Simulation summary

Formula & Space group & Method & Remark & Heat of formation [eV per atom] & expt. \\
\hline
rhombohedral Zr$_7$HfC$_4$O & R3m & LDA & - & -1.2 & - \\
hexagonal V$_4$C$_2$GaSn & P-6m2 & r²SCAN & - & -0.5 & - \\
orthorhombic ZnAl$_5$Rh$_2$Y$_6$Ge$_4$ & Amm2 & r²SCAN & - & -1.0 & - \\
trigonal Sn$_7$Ge$_4$C & P3m1 & r²SCAN & - & 0.4 & - \\
CaSeO4 & I41/a & GGA-PBEsol & - & -1.7 & CaSeO4 (phase not stated): formation enthalpy = -265.25 kcal/mol (298 K) \\
cubic Li$_7$Rh & Fm-3m & MACE-MPA-0 (machine-learned potential) & - & 0.0 & - \\
Th3P4-type Sm$_3$S$_4$ & - & TM & doubtful: it includes the strain energy of another functional's geometry & -2.3 & - \\
cubic Mn$_2$La & Fd-3m & SevenNet-l3i5 (machine-learned potential) & not the ground state & 0.3 & - \\
VW2 & I4/mmm & r²SCAN & - & -0.1 & - \\
rhombohedral AgTi & R-3m & HSE06 & - & 0.3 & AgTi (P4/nmm): formation enthalpy = -3.199 kJ/mol (powder, direct synthesis calorimetry) \\
orthorhombic TaAl$_2$C$_2$ & Immm & r²SCAN+SOC & - & 0.0 & - \\
monoclinic Ni$_2$Pd$_2$Ti$_3$P$_4$ & Pm & r²SCAN & - & -1.0 & - \\